Computed values

rhombohedral Ba2HF3 (11-20) in R3m, no. 160 (film thickness 6.6 Å) was studied in PBE+D3(BJ) (remark: doubtful), where its computed VBM–CBM gap equals 4.25 eV.
tetragonal ordered GaP0.8Sb0.2 (100) in I-4m2, no. 119 (film thickness 7.9 Å) was studied in LDA, where its computed VBM–CBM gap equals 0.49 eV.
alpha-quartz GeO2 (0001) (film thickness 11.3 Å) was studied in r²SCAN (remark: doubtful: it includes the strain energy of another functional's geometry), where its E_surf equals 1.22 J/m2.
Within MACE-MPA-0 (machine-learned potential), Mg substituting for Au in NaAuF4 in I4/mcm (1 in 4) is found to have an energy of substitution of -5.37 eV.
Within MACE-MPA-0 (machine-learned potential), a substitutional Pb impurity at the Al site in trigonal AlBN2 in P3m1, no. 156 (sublattice concentration 1/9) is found to have an energy of substitution of 7.50 eV.
Within GGA-PBEsol, CsCl-type NiMn is found to have a V/N of 11.8 Å³/atom. Experimentally, it has a volume of 13.23 Å³/atom (diffraction).
Within GGA-PBEsol, neutral Si on the vanadium site in A15 V3Si in Pm-3n, no. 223 (Si-rich limit, 32-atom supercell) (remark: doubtful: it includes the strain energy of another functional's geometry) is found to have a defect formation energy of -0.91 eV.
trigonal TaMoCN (11-20) in P3m1, no. 156 (film thickness 8.8 Å) was studied in GGA-PBE, where its mean nearest-neighbor separation equals 2.109 Å, its separation of the film's two opposite outermost atomic planes equals 7.164 Å and its minimum atomic pair distance r_min equals 2.040 Å.
Within GGA-PBEsol, As substituting for Sb in α-Cs3Sb2Cl9 in P321 (1 in 4) is found to have a computed widest gap in the density of states around EF of 2.191 eV and a computed gap between the highest occupied and lowest unoccupied levels of 2.191 eV. Measurements on undoped Cs3Sb2Cl9 (P321) find an optical gap of 2.86 eV (single crystal, 295 K, UV-vis absorption edge).
Within r²SCAN, a neutral Al-site vacancy (site 1 of 2) in monoclinic ordered AlTa0.5Nb0.5O4 in Cm, no. 8 (36 atoms per supercell, pure elements as reference) is found to have a defect formation energy of 13.67 eV.
Within GGA-PBE, tetragonal ordered Si0.5Sn0.25Ge0.25 (110) in P4/mmm, no. 123 (film thickness 10.9 Å) is found to have a mean nearest-neighbor separation of 2.640 Å, a separation of the film's two opposite outermost atomic planes of 9.956 Å and a minimum atomic pair distance r_min of 2.497 Å.
A freestanding sheet of graphite (C) in P6_3/mmc, no. 194 (2-layer-thick film) was studied in rev-vdW-DF2, where its vacuum work function equals 4.45 eV. As measured, C (graphene, P63/mmc) has a work function of 4.34 eV (monolayer, film).
Within LDA, orthorhombic NbMoAs2 (100) in Imm2, no. 44 (film thickness 5.0 Å) is found to have a vacuum work function of 4.72 eV.
Within GGA-PBEsol, the (100) surface of TaNbN2 in Imm2 (4.4 Å film) is found to have a mean nearest-neighbor separation of 2.094 Å, a separation of the film's two opposite outermost atomic planes of 2.795 Å and a minimum atomic pair distance r_min of 2.038 Å.
tetragonal ordered Cd0.6Hg0.4Te in I-4m2, no. 119 was studied in GGA-PBE, where its lattice constant a equals 4.696 Å and its unit cell dimension c equals 33.10 Å.
Within PET-MAD-S 1.6 (machine-learned potential), vacancy-ordered double perovskite Cs2SnI6 (111) (film thickness 20.0 Å) is found to have an E_surf of 0.07 J/m2.
A freestanding sheet of rhombohedral SnSb2Te4 in R-3m, no. 166 (2-layer-thick film) was studied in HSE03, where its electron affinity (EA) equals 4.34 eV.
Within GGA-PBEsol, a substitutional Ga impurity at the Sn site in rock-salt SnTe in Fm-3m, no. 225 (sublattice concentration 1/16) is found to have a lattice constant a of 6.262 Å, a mean dopant–neighbour distance over the 6 closest atoms of 3.104 Å and a change in average atomic volume of -0.722 %.
A neutral O-site vacancy (next to 2 W) in alpha-WO3 in P4/nmm, no. 129 (O-rich limit, 32-atom supercell) was studied in LDA (remark: doubtful: it includes the strain energy of another functional's geometry), where its defect formation energy equals 4.09 eV.
B19 TiAu in Pmma, no. 51 was studied in GGA-PBE, where its density of states N(E) averaged over approximately EF ± 0.2 eV equals 0.938 states/eV per atom, its mean carrier speed at the Fermi energy equals 3.203 10⁵ m/s, its spin polarization near EF equals 8.77 % and its largest on-site spin moment equals 0.534 μ_B. In experiments on it, the ordered moment is 0.15 μB (for Ti, at 2 K, by neutron diffraction, on a polycrystal).
Within GGA-PBE, a (010)-oriented surface of petříčekite (CuSe2) (film thickness 12.5 Å) is found to have a density of states N(E) averaged over approximately EF ± 0.2 eV of 0.528 states/eV per atom.
Within PET-OMat-S (machine-learned potential), w-AlN (10-10) (film thickness 10.8 Å) is found to have an E_surf of 2.16 J/m2.
orthorhombic ordered Hf1.5Zr1.5SiO8 in F222, no. 22 was studied in GGA-PBEsol, where its V/N equals 10.4 Å³/atom.
Neutral In on the Sb site (next to 2 Ga and 2 In) in orthorhombic ordered In0.625Ga0.25Al0.125Sb in Amm2, no. 38 (32-site supercell) was studied in GGA-PBE, where its computed gap between the highest occupied and lowest unoccupied levels equals 0.000 eV.